| Crystal | Symmetry | Case | observed | Functional | Atomic volume [Å^3/atom] |
|---|---|---|---|---|---|
| AsGaNa | C2/m, monoclinic | - | - | LDA | 22 |
| BLi2O4Sc | I-4, tetragonal | - | - | r²SCAN | 10 |
| aluminum tantalate (AlTaO4) | F-43m, cubic | - | AlTaO4 (C2/m): volume = 11.73 Å³/atom (diffraction) | PBEsol | 24 |
| phosphorus (P) | P2/m, monoclinic | +1% uniaxial strain parallel to [010] | unstrained P (Cmce): volume = 19.03 Å³/atom (293 K, diffraction) | r2SCAN+D3(BJ) | 20 |
| AlInN2 | Pmc21, orthorhombic | - | - | LDA | 12 |
| lithium gallate (LiGaO2) | I-42d, tetragonal | - | LiGaO2 (Pna21): volume = 10.75 Å³/atom (diffraction) | PBEsol | 11 |
| Sb2Ge2O7 | C2/m | at 12 GPa | - | PBEsol | 11 |
| CuPtSn8 | C222, orthorhombic | - | - | HSE06 | 24 |
| AlCu2Ni | Pmm2, orthorhombic | - | - | r²SCAN | 12 |
| Ba2Ga2NbO10Ta | P-1, triclinic | +2.4% isotropic strain within the (001) plane | - | r²SCAN | 15 |
| Au2BiIn | Pm, monoclinic | external pressure of 8 GPa | - | r²SCAN | 21 |
| AlAuS2 | R-3m, rhombohedral | - | - | PBEsol | 19 |
| BiNa2Se3TeY | Pm, monoclinic | - | - | HSE06 | 28 |
| In5P4Sb | I-4m2, tetragonal | - | - | N12 | 27 |
| GeLaPRu2 | I4mm, tetragonal | - | - | HISS+SOC | 17 |
| Sc4PAsSb2 | P2/m | - | - | PBEsol | 22 |
| AgAlTi2 | P4/mmm, tetragonal | - | - | MACE-MPA-0 (machine-learned potential) | 17 |
| rhombohedral bismuth ferrite | - | -1% isotropic strain within the (10-10) plane | unstrained BiFeO3 (R3c): volume = 12.46 Å³/atom (298 K, diffraction) | r²SCAN | 12 |
| CoSbTe | P213, cubic | - | - | LDA+U | 19 |
| CaPtTe | I41md, tetragonal | - | - | HSE06 | 25 |
| FeCoNi2 | P4/mmm | - | - | PBEsol | 11 |
| CaHOF | Pmn21 | - | - | LDA | 11 |
| magnesium orthosilicate (Mg2SiO4) | Cmc21, orthorhombic | external pressure of 10 GPa | Mg2SiO4 (Pnma) at ambient pressure: volume = 10.37 Å³/atom (295 K, diffraction) | rigid-ion Morse (force field) | 9 |
| Pb4CGe3 | Amm2 | - | - | LDA | 29 |
| InSi | Cmcm, orthorhombic | - | - | PBEsol | 21 |
| AgCuIn2Te4 | I-42m, tetragonal | +2% isotropic strain within the (001) plane | - | HSE06 | 33 |
| Fe3Ga | Immm, orthorhombic | +1% uniaxial strain parallel to [010] | unstrained Fe3Ga (Pm-3m): volume = 12.45 Å³/atom (diffraction) | PET-OMat-S (machine-learned potential) | 12 |
| Ni2Si2Ti | I4/mmm, tetragonal | - | - | r²SCAN | 13 |
| AlCo4In5Ni2 | I4/mmm, tetragonal | - | - | PBEsol | 14 |
| Al3AsP2 | Pmn21, orthorhombic | - | - | r²SCAN | 21 |
| monoclinic wolframite scandium niobate | - | - | - | r²SCAN | 12 |
| Sr3TiAl2O9 | P-3m1 | - | - | PBEsol | 11 |